Simulation summary

| compound | space group | system | functional | result | experiment |
|---|---|---|---|---|---|
| Ti₂MnCo₂Sb₃ | P3m1, no. 156 | - | DFT (r2SCAN) | formation energy -0.46 eV per atom | - |
| YNiP | P6₃/mmc, no. 194 | - | DFT (r2SCAN) | shear modulus 65 GPa; Young's modulus 168 GPa | - |
| AgIO₃ (silver(I) iodate) | P2₁2₁2₁, no. 19 | - | DFT (r2SCAN) | volume 15.8 Å³ per atom | AgIO3 (Pca21): volume = 15.94 Å³/atom (diffraction) |
| CsVF₃ | P6₃/mmc, no. 194 | element: V | PBEsol+U+V (U and V by linear response) | largest moment of an atom by PBEsol+U+V 2.23 μB | - |